Computed values

When a neutral v_Al center in ordered In0.25Sc0.5Al0.25N (P-4m2, #115) (32-atom cell) is calculated with DFT-PBEsol (remark: doubtful: the moment doesn't fit the electron count, so bands are partly filled on this k-mesh), the theoretical max. energy gap near EF is 1.128 eV and the theoretical HOMO-LUMO gap is 0.000 eV.
When a Ba_La center in La2O3 (lanthana) (C2/m, #12) (under -4.5% of biaxial strain in the (11-20) plane, 25% Ba) is calculated with r²SCAN+D3(BJ)-ATM, the net spin magnetisation per cell is 1 μ_B and the maximum spin magnetic moment on a single atom is 0.324 μ_B.
When ordered SnS0.5Se0.5 (R-3m, #166) is calculated with PET-MAD-S 1.6 (machine-learned potential), the atomic volume is 26.0 Å3/atom.
We ran r²SCAN0 on a neutral Mg-on-Zn antisite in Mg2ZnO3 (P-3m1) (48-atom cell) and found that its theoretical max. energy gap near EF is 6.245 eV and its theoretical HOMO-LUMO gap is 6.245 eV.
When an ordered Sn0.25Ge0.75(11-20) slab (R3m, #160) (8.5 Å film, hydrogen-capped) is calculated with DFT (LDA), the conduction band minimum below the vacuum level is 4.07 eV.
When an ordered Mg0.2Hg0.8Te(100) slab (I-4m2, #119) (6.9 Å film) is calculated with DFT-PBE (remark: doubtful: it includes the strain energy of another functional's geometry), the surface energy γ is 0.22 J m-2.
We ran PBEsol+U on a Bi_S center (site 4 of 5) in 15R-zinc sulphide (1 in 20) (remark: doubtful: the moment doesn't fit the electron count, so bands are partly filled on this k-mesh) and found that its net spin magnetisation per cell is 0.559 μ_B and its maximum spin magnetic moment on a single atom is 0.236 μ_B.
When NiAgAl3 (P3m1, #156) is calculated with EAM (force field), the excess enthalpy over a mechanical mixture of P-3m1 Ag2Al3 and P-3m1 Ni2Al3 is -3.141 meV atom⁻¹.
We ran DFT-PBE on the (11-20) surface of Al2NP (P3m1) (7.0 Å film) and found that its ionization potential is 5.32 eV.
In experiments on LuSe (Fm-3m), the volume is 21.67 Å³/atom (diffraction). We ran PET-OMat-S (machine-learned potential) on rock-salt LuSe (Fm-3m) and found that its atomic volume is 22.4 Å3/atom.
We ran WC on an Al_Pb center in a sheet of PbO (lead(II) oxide) (25% Al) (remark: doubtful) and found that its ionization potential is 2.27 eV.
We ran DFT-PBE on the (100) surface of In2Al5 (C2/m) (4.5 Å film) (remark: doubtful) and found that its near-Fermi-level density of states (DOS, window half-width ≈ 0.2 eV) is 0.528 states/eV per atom.